- CuO (P21/c), on the lattice of AgO: r2SCAN density of states within about 0.4 eV of the Fermi level 0.824 states/eV per atom
- Lu$_2$Si$_2$Se$_7$ (#12): r2SCAN density 5.250 g/cm³, mean distance to the nearest neighbour 2.355 Å, lattice constant a 9.054 Å, lattice constant b 11.17 Å, lattice constant c 6.141 Å, β of the conventional cell 102.3 °
- Ti$_5$Ni$_3$Pd$_3$Al (#44), at 9 GPa: PET-OMat-S (machine-learned potential) volume 13.6 Å³ per atom
- HfW$_2$AlC$_2$ (#194): PET-OMat-S (machine-learned potential) (remark: without LO-TO splitting) highest zone-center phonon 730 cm⁻¹
- ScBiS$_3$ (#161), +2% biaxial strain in the (0001) plane, other dimensions held: HSE06 calculated band gap 2.58 eV
- Na2SiSe3 (Cmc21), -0.5% biaxial strain in the (001) plane: HSE06 volume 27.7 Å³ per atom
- CI$_3$F$_3$Sn (#12): rVV10 mean distance from the Sn site to its first shell of neighbours 2.275 Å
- Fe$_4$Co$_3$ (#139), at 4 GPa: MEAM (force field) volume 11.5 Å³ per atom
- ZnGeN$_2$ (zinc germanium nitride) (#166): PET-OMAD-S (machine-learned potential) volume 13.0 Å³ per atom; vs experiment: ZnGeN2 (Pna21): volume = 11.40 Å³/atom (diffraction)
- Sb6MoO12 (R-3): r2SCAN volume 16.3 Å³ per atom
- GeZr6C6Sn (R3m): r2SCAN density 5.452 g/cm³, mean distance to the nearest neighbour 2.208 Å, lattice constant a 3.558 Å, lattice constant c 67.58 Å, mean distance from the Zr site to its first shell of neighbours 2.186 Å
- Zn$_7$HgSe$_7$Te (#156): PBE0 calculated smallest direct gap 1.772 eV
- Li2MgI4 (Cmmm): PET-OMat-S (machine-learned potential) shear modulus (Hill average) 9.24 GPa, Young's modulus (Hill average) 23.02 GPa, Poisson's ratio (Hill average) 0.246, longitudinal speed of sound in a polycrystal 2.577 km/s, transverse speed of sound in a polycrystal 1.495 km/s, elastic Debye temperature 156.7 K
- Bi3MnFeSb3O14 (R-3m): HSE06 (remark: not the ground state) magnetic moment 0.41 μB per atom
- ZrCrSi$_4$C$_6$ (#25), -1% uniaxial strain along [001]: PBEsol density of states within about 0.4 eV of the Fermi level 0.237 states/eV per atom, spin polarisation near the Fermi level 7.09 %, largest spin moment on one atom 0.710 μB, energy relative to the unstrained cell 0.862 meV/atom, uniaxial stress, positive in tension -2.414 GPa
- Zn3Ge (Pmmn), on the lattice of Cu3Ge: r2SCAN calculated band gap 0.00 eV
- Ca$_3$FeRuO$_8$ (#160), on the lattice of Ba3FeRuO8: HSE06 magnetic moment 0.46 μB per atom
- TaPdTe$_4$ (#8): r²SCAN+rVV10 density of states within about 0.2 eV of the Fermi level 0.537 states/eV per atom
- CsFe$_2$P$_2$ (#139), on the lattice of CsFe2As2: PBEsol mean distance to the nearest neighbour 2.480 Å, mean distance from the P site to its 4 nearest neighbours 2.176 Å
- Cs4Au2AsSb (Amm2): HSE06 calculated smallest direct gap 1.694 eV
- In$_2$Ga$_2$B$_4$AsP$_7$ (#1), P1 order with 25% unlike pairs: GW (G0W0@HSE06) calculated band gap 0.88 eV
- Mg$_2$AsBiO$_6$ (#146), on the lattice of Mg2ScBiO6: r2SCAN electron effective mass 0.75 electron masses
- Hf$_6$CoSe$_2$ (#189): MACE-MPA-0 (machine-learned potential) shear modulus (Hill average) 51.69 GPa, Young's modulus (Hill average) 138.0 GPa, elastic constant C11 186.8 GPa, elastic constant C12 107.5 GPa, elastic constant C13 115.7 GPa, elastic constant C33 201.7 GPa
- Rb2KAu3Bi2 (R-3m): HSE06 electron effective mass 0.38 electron masses
- PuGe$_3$ (#123): HSE06 density of states within about 0.4 eV of the Fermi level 0.417 states/eV per atom, largest spin moment on one atom 4.668 μB
- SmFe2C2 (I4/mmm), +3% biaxial strain in the (100) plane, other dimensions held: PBEsol density of states within about 0.2 eV of the Fermi level 1.986 states/eV per atom, spin polarisation near the Fermi level 71.26 %, largest spin moment on one atom 5.575 μB, energy relative to the unstrained cell 20.92 meV/atom, mean in-plane stress, positive in tension 8.932 GPa
- Co$_2$AgNi (#123): MACE-MPA-0 (machine-learned potential) bulk modulus 165 GPa
- Co$_6$Al$_5$Ga$_3$ (#6), Pm order with 50% unlike pairs: PBEsol volume 12.6 Å³ per atom
- NbRh$_3$ (#194): r2SCAN volume 14.5 Å³ per atom; vs experiment: NbRh3 (Pm-3m): volume = 14.43 Å³/atom (diffraction)
- VCrP (#189): r2SCAN volume 11.8 Å³ per atom
- C$_4$H$_5$N$_3$O$_2$ (#1), +2% uniaxial strain along [010]: SOGGA electron effective mass 3.07 electron masses
- HfZrTiSe6 (P312), +1.5% biaxial strain in the (0001) plane: HSE06+D3 strain normal to the (0001) plane -0.621 %